Task: estimate the r2SCAN result for rhombohedral Mg<sub>2</sub>Au<sub>4</sub>GaSn in R-3m, rhombohedral.
Answer: plasma frequency 6.20 eV, square root of the mean-square Fermi velocity 10.1 ×10⁵ m/s, product of resistivity and mean free path 13.6 ×10⁻¹⁶ Ω m², minimum plasma energy ħω_p 6.15 eV, ħω_p (max) 6.23 eV and ρ × λ (best axis) 13.5 ×10⁻¹⁶ Ω m²

Q: What does HSE06 give for rhombohedral CeCr<sub>2</sub>VO<sub>6</sub> in R3, rhombohedral?
A: The theoretical energy band gap is 2.29 eV.

Task: estimate the r2SCAN result for tetragonal SrNiRhGa<sub>2</sub> in I-4m2, tetragonal.
Answer: real part of the relative permittivity at 633 nm -6.9 and dielectric loss factor ε″ at 633 nm wavelength 17

Task: estimate the r²SCAN+rVV10 shifted to the HSE06 gap result for monoclinic ZnHCl in P2<sub>1</sub>/c, monoclinic.
Answer: refractive index at 589 nm normal to the bc plane 1.83, index of refraction for c-polarized light (589 nm) 1.85 and refractive index along the b axis at 589 nm 1.86

Q: What does r2SCAN give for monoclinic Co<sub>3</sub>Ni<sub>4</sub>Ir in C2/m, monoclinic?
A: The density of states at the Fermi level is 0.98 per eV per atom.

Q: What does r2SCAN give for Y2HfRh5B2 in P4/mbm?
A: The partial DOS of Y 4d states at E<sub>F</sub> per eV and Y atom is 0.13, the partial DOS of Hf 5d states at E<sub>F</sub> per eV and Hf atom is 0.24, the partial DOS of Rh 4d states at E<sub>F</sub> per eV and Rh atom is 0.24 and the partial DOS of B 2p states at E<sub>F</sub> per eV and B atom is 0.13.

Task: estimate the r²SCAN+U result for triclinic CuMoO<sub>4</sub> in P-1, triclinic.
Answer: largest spin magnetic moment in an atom-centered sphere 0.70 Bohr magnetons

Task: estimate the r²SCAN+rVV10 result for C10H8AgN3O2 in P2/c.
Answer: C<sub>11</sub> 23.7 GPa, C<sub>12</sub> 13.3 GPa, C<sub>13</sub> 21.8 GPa, C<sub>22</sub> 17.0 GPa, C<sub>23</sub> 21.5 GPa and C<sub>33</sub> 133 GPa

Task: estimate the r²SCAN+rVV10 result for orthorhombic Cs<sub>7</sub>SbH<sub>2</sub>Br<sub>2</sub> in Imm2, orthorhombic.
Answer: magnitude of e²qQ/h at the H site 0.0065 MHz, highest nuclear quadrupole resonance frequency of hydrogen 0.0053 MHz, EFG tensor eigenvalue V<sub>zz</sub> for Br 3.20 ×10²¹ V/m², η<sub>Q</sub>(Br) 0.34, magnitude of e²qQ/h at the Br site 23.9 MHz and highest nuclear quadrupole resonance frequency of bromine 12.2 MHz

Q: What does r2SCAN give for monoclinic MnNi<sub>4</sub>Zn in C2/m, monoclinic?
A: The C<sub>46</sub> is -3.6 GPa.

Task: estimate the r²SCAN+rVV10 result for tetragonal PtTeCl in P4<sub>2</sub>/mmc, tetragonal.
Answer: real part of the relative permittivity at 633 nm 3.3 and dielectric loss factor ε″ at 633 nm wavelength 1.7

Task: estimate the r2SCAN result for L10 FePd.
Answer: Fe 3d orbital occupancy per atom 6.5, occupied Fe 3d band centre relative to E<sub>F</sub> -3.19 eV, Pd 4d orbital occupancy per atom 9.3 and occupied Pd 4d band centre relative to E<sub>F</sub> -3.51 eV

Task: estimate the r²SCAN shifted to the HSE06 gap result for tetragonal SrRuO<sub>4</sub> in I4<sub>1</sub>/amd, tetragonal.
Answer: refractive index perpendicular to the c axis at 589 nm 2.09 and index of refraction for c-polarized light (589 nm) 2.24

Task: estimate the r2SCAN result for cubic Cr<sub>4</sub>RuPt in F-43m, cubic.
Answer: smallest chromium–chromium separation d<sub>min</sub> 2.33 angstrom, shortest Cr–Pt bond length 2.76 angstrom and shortest Cr–Ru bond length 2.76 angstrom

Q: What does r²SCAN+rVV10 give for K3Ag3Ta2Se8 in C2/c?
A: The cell volume per atom is 29.5 Å³/atom.
Experimentally, K3Ag3Ta2Se8 (C2/c) has a volume of 29.98 Å³/atom (diffraction).

Task: estimate the r²SCAN+U result for tetragonal SrCrO<sub>3</sub> in P4/mmm, tetragonal.
Answer: reflectance at 450 nm 19 %, reflectance at 550 nm 19 %, reflectance at 633 nm 15 % and reflectance at 650 nm 15 %

Task: estimate the r2SCAN result for NiPd in C2/m.
Answer: formation enthalpy 0.03 eV per atom

Q: What does r2SCAN give for monoclinic Ba<sub>2</sub>Mg<sub>3</sub>H<sub>10</sub> in C2/m, monoclinic?
A: The m* of holes at 5° from the c-axis is 1.2 m_0, the m<sub>h</sub>* along b is 1.8 m_0 and the valence-band hole effective mass at an angle of 5° to the reciprocal axis a* is 9.3 m_0.

Task: estimate the r²SCAN shifted to the HSE06 gap result for monoclinic Cu<sub>2</sub>CdGeSe<sub>3</sub>S in Cm, monoclinic.
Answer: refractive index at 589 nm in a direction 3° from the a axis 3.27, refractive index along the b axis at 589 nm 3.31 and refractive index at 589 nm nearly normal to the ab plane 3.50

Task: estimate the r²SCAN+rVV10 shifted to the HSE06 gap result for triclinic C<sub>24</sub>H<sub>26</sub>N<sub>4</sub>O<sub>14</sub> in P-1, triclinic.
Answer: refractive index n for 589 nm light polarised at 20° to the c axis 1.54, refractive index at 589 nm in a direction 26° from the a axis 1.89 and n (λ = 589 nm, E at 30° to b) 1.93

Q: What does r²SCAN+rVV10 give for hexagonal Y<sub>2</sub>AgAuSe<sub>4</sub> in P-6m2, hexagonal?
A: The EFG tensor eigenvalue V<sub>zz</sub> for Ag is -20.7 ×10²¹ V/m², the η<sub>Q</sub>(Ag) is 0.00, the EFG tensor eigenvalue V<sub>zz</sub> for Y is 0.95 ×10²¹ V/m² and the η<sub>Q</sub>(Y) is 0.00.

Task: estimate the HSE06 result for Bi12SiO20 in I23.
Answer: theoretical min. direct gap 3.92 eV, theoretical E<sub>g</sub> (with SOC) 3.24 eV and theoretical direct band gap with SOC 3.50 eV
In the lab, it shows a band gap of 3.4 eV (80 K, photocurrent excitation).

Task: estimate the r²SCAN+rVV10 result for monoclinic C<sub>18</sub>H<sub>16</sub>O<sub>2</sub> in P2<sub>1</sub>/c, monoclinic.
Answer: EFG tensor eigenvalue V<sub>zz</sub> for O -18.7 ×10²¹ V/m², η<sub>Q</sub>(O) 0.37, magnitude of e²qQ/h at the O site 11.6 MHz and highest nuclear quadrupole resonance frequency of oxygen 3.38 MHz

Q: What does r2SCAN give for tetragonal BaAu<sub>2</sub>Zn<sub>2</sub> in P4/nmm, tetragonal (remark: metallic, and in good metals electrons carry most of the heat)?
A: The bulk/shear modulus ratio is 4.16, the longitudinal sound velocity is 2.98 km s⁻¹, the shear wave velocity is 1.27 km s⁻¹, the mean acoustic wave velocity is 1.44 km s⁻¹, the θ<sub>D</sub> is 151 K and the minimum lattice thermal conductivity is 0.38 W m⁻¹ K⁻¹.